GGA-PBEsol run on AlWO4 [C2/m, No. 12], Co_Al, 12.5% Co doping (remark: doubtful: the cells may differ in a second way, such as a distortion that only some of them made, so their differences needn't come from the stated change) finished: computed widest DOS gap near the Fermi level EF = 0.736 eV, computed electronic gap between occupied and empty levels = 0.736 eV
r²SCAN run on barium titanium oxide [C222_1, No. 20], Lu_Ba (site 1 of 2), 1 out of 6 (remark: doubtful: the moment doesn't fit the electron count, so bands are partly filled on this k-mesh) finished: computed widest DOS gap near the Fermi level EF = 2.472 eV, computed electronic gap between occupied and empty levels = 0.000 eV; vs expt.: undoped BaTiO3 (P4mm): band gap 3.2 eV
sX-LDA run on V3Ta3O13 [Cm, No. 8], S_O (site 12 of 13), 1 out of 26 (remark: doubtful: the cells may differ in a second way, such as a distortion that only some of them made, so their differences needn't come from the stated change) finished: computed widest DOS gap near the Fermi level EF = 2.809 eV, computed electronic gap between occupied and empty levels = 2.809 eV
HSE run on silver gallium ditelluride [I-42d, No. 122], Li_Ga, 1 out of 8 finished: computed widest DOS gap near the Fermi level EF = 1.199 eV, computed electronic gap between occupied and empty levels = 0.000 eV; vs expt.: undoped AgGaTe2 (chalcopyrite, I-42d): band gap 1.32 eV (300 K)
DD-r2SCANH run on monoclinic indium orthovanadate [C2/m, No. 12], Ti_In (site 2 of 2), 1 out of 4 finished: computed widest DOS gap near the Fermi level EF = 3.391 eV, computed electronic gap between occupied and empty levels = 3.391 eV, total spin moment ms of the cell = 1 Bohr magnetons, highest spin moment of any atom = 0.772 Bohr magnetons
PBE0 run on CaCo2P2 [P3221], As substituting for P, 5.56% As (remark: doubtful) finished: computed widest DOS gap near the Fermi level EF = 1.259 eV, computed electronic gap between occupied and empty levels = 1.259 eV
rMS-RPBEl run on ScNaAs2O7 [C2, No. 5], neutral Va_O (site 2 of 4), simulation box of 33 atoms finished: computed widest DOS gap near the Fermi level EF = 3.766 eV, computed electronic gap between occupied and empty levels = 3.766 eV
r2SCAN+SOC run on tetragonal AGS, Ta_Ga, 1 out of 10 finished: computed widest DOS gap near the Fermi level EF = 1.661 eV, computed electronic gap between occupied and empty levels = 0.000 eV; vs expt.: undoped AgGaS2 (I-42d): band gap 2.56 eV
DD-r2SCANH run on delafossite CuScO2 [R-3m, No. 166], Al_Cu, 1 out of 7 finished: computed widest DOS gap near the Fermi level EF = 2.093 eV, computed electronic gap between occupied and empty levels = 2.093 eV; vs expt.: undoped CuScO2 (3-layer polytype, R-3m): optical gap 3.88 eV (powder, UV-vis absorption spectra)
DD-RSH-CAM run on PbN3Cl [P2_1/m, No. 11], neutral Va_N (site 3 of 3), simulation box of 40 atoms finished: computed widest DOS gap near the Fermi level EF = 2.666 eV, computed electronic gap between occupied and empty levels = 1.668 eV, total spin moment ms of the cell = 1 Bohr magnetons, highest spin moment of any atom = 0.196 Bohr magnetons
HSE06+D3 run on BSF [P2_1/m, No. 11] finished: computed widest DOS gap near the Fermi level EF = 4.128 eV, computed electronic gap between occupied and empty levels = 4.128 eV
r2SCANh run on NbCu3S2Te2 [Cmm2, No. 35], Se_S, 1 out of 8 finished: computed widest DOS gap near the Fermi level EF = 1.728 eV, computed electronic gap between occupied and empty levels = 1.728 eV
HSE run on Pb6S2Se3Te [P-1, No. 2], neutral Va_Se (site 2 of 2), simulation box of 36 atoms finished: computed widest DOS gap near the Fermi level EF = 0.637 eV, computed electronic gap between occupied and empty levels = 0.637 eV
WC run on ordered Hf0.25Ti0.75O2 [Immm, No. 71], neutral Hf_Ti (site 1 of 2), simulation box of 36 atoms finished: computed widest DOS gap near the Fermi level EF = 2.010 eV, computed electronic gap between occupied and empty levels = 2.010 eV
HSE run on Be2PN3 [Cmc2_1, No. 36], As_N (next to 3 Be and 1 P), 1 out of 18 finished: computed widest DOS gap near the Fermi level EF = 4.120 eV, computed electronic gap between occupied and empty levels = 4.120 eV
vdW-DF-cx run on CuMoO4-III [P-1] (remark: not the ground state; doubtful) finished: computed widest DOS gap near the Fermi level EF = 1.321 eV
HSE run on Al2SrSe4 [Cccm, No. 66] finished: computed widest DOS gap near the Fermi level EF = 4.071 eV, computed electronic gap between occupied and empty levels = 4.071 eV
HISS run on AgRaSF [P4/nmm, No. 129] finished: computed widest DOS gap near the Fermi level EF = 2.726 eV, computed electronic gap between occupied and empty levels = 2.726 eV
GAM run on Hf2NaN3 [P-3m1, No. 164], O_N (3-fold site), 16.7% O doping finished: computed widest DOS gap near the Fermi level EF = 1.030 eV, computed electronic gap between occupied and empty levels = 0.000 eV
HSE run on Zn3S2Te [P3m1, No. 156], Sb_Te, 1 out of 4 finished: computed widest DOS gap near the Fermi level EF = 0.530 eV, computed electronic gap between occupied and empty levels = 0.000 eV
r2SCAN+rVV10 run on rhombohedral BFO [R3c, No. 161], Te_Fe, 1 out of 8 finished: computed widest DOS gap near the Fermi level EF = 1.027 eV, computed electronic gap between occupied and empty levels = 0.000 eV
HSE run on Pb2Sn4Se5Te [P3m1], Au substituting for Sn (site 2 of 4), 1 in 12 finished: computed widest DOS gap near the Fermi level EF = 0.467 eV, computed electronic gap between occupied and empty levels = 0.000 eV
HLE16 run on Cu2Ga2Se3Te [C2] finished: computed widest DOS gap near the Fermi level EF = 1.078 eV, computed electronic gap between occupied and empty levels = 1.078 eV
HSE run on Hf3N2O3 [Cmc2_1, No. 36] finished: computed widest DOS gap near the Fermi level EF = 4.593 eV, computed electronic gap between occupied and empty levels = 4.593 eV